Simulation summary

Formula & Symmetry & System & Theory & Remark & Highest optical phonon frequency at Γ [cm⁻¹] & measured \\
\hline
Sc3Zn & #221 & - & DFT-PBEsol & without LO-TO splitting & 271 & - \\
WP & P-6m2 & - & PW91 & without LO-TO splitting & 390 & - \\
hexagonal La2O3 & P-3m1 & - & DFT-PBEsol & without LO-TO splitting & 438 & highest zone-centre phonon 408 cm⁻¹ (single crystal, Raman spectroscopy) \\
Fe2CoAl & P4/mmm & - & DFT-PBEsol & without LO-TO splitting & 333 & - \\
Co2GeS2Se & #4 & - & PET-OMat-S (machine-learned potential) & without LO-TO splitting & 360 & - \\
NiCu7In4 & #164 & - & PET-OMat-S (machine-learned potential) & without LO-TO splitting & 190 & - \\
MgHg4S5 & #119 & - & DFT-PBEsol & without LO-TO splitting & 343 & - \\
matlockite-type BiOCl & - & under uniaxial strain of +3% in the [110] direction & MACE-MPA-0+D3(BJ) (machine-learned potential) & without LO-TO splitting & 457 & - \\
TiTe2 & - & sheet & DFT (LDA) & without LO-TO splitting & 280 & - \\
Mg2Pb & Fm-3m & - & DFT-r2SCAN & without LO-TO splitting & 216 & - \\
SiGe & #156 & under uniaxial strain of +3.6% in the [11-20] direction & GFN1-xTB (tight binding) & without LO-TO splitting & 420 & Si0.5Ge0.5 (diamond-type random alloy, Fd-3m): highest zone-centre phonon 490 cm⁻¹ (film, 300 K, Raman scattering) \\
In2AsP & #115 & biaxially strained by +1.2% in the (001) plane & PET-OMAD-S (machine-learned potential) & without LO-TO splitting & 293 & - \\
SrCd & #221 & - & PBE+D3(BJ) & without LO-TO splitting & 108 & - \\
TiTaCN & P4/mmm & - & DFT-r2SCAN & without LO-TO splitting & 611 & - \\
Cu2InAlO4 & #12 & - & SevenNet-l3i5 (machine-learned potential) & without LO-TO splitting & 699 & - \\
Pb2TiSnO6 & #25 & - & MACE-MPA-0 (machine-learned potential) & without LO-TO splitting & 680 & - \\
FeRh2Pd & #99 & - & PET-OMat-S (machine-learned potential) & without LO-TO splitting & 231 & - \\
ZrSe2 & #164 & +2% uniaxial deformation along [1-100], cell otherwise fixed & GFN1-xTB (tight binding) & doubtful: it relaxed to a cell whose proportions differ from the given one's by over 8%; without LO-TO splitting & 180 & - \\
Co4InP & P-6m2 & - & SevenNet-0 (machine-learned potential) & without LO-TO splitting & 304 & - \\
Sb2S3 & - & freestanding sheet & PET-OMAD-S (machine-learned potential) & without LO-TO splitting & 298 & - \\
CoCu3 & #47 & - & PET-OMat-S (machine-learned potential) & without LO-TO splitting & 259 & - \\
rock-salt TiN & Fm-3m & -0.75% biaxial strain in the (001) plane & PBE+D3(BJ)-ATM & without LO-TO splitting & 555 & - \\
CsCl-type NiMn & - & - & PET-OMat-S (machine-learned potential) & without LO-TO splitting & 243 & - \\
MgGeO3 ilmenite & - & - & DFT-r2SCAN & without LO-TO splitting & 714 & highest zone-centre phonon 719 cm⁻¹ (powder, 293 K, Raman spectroscopy) \\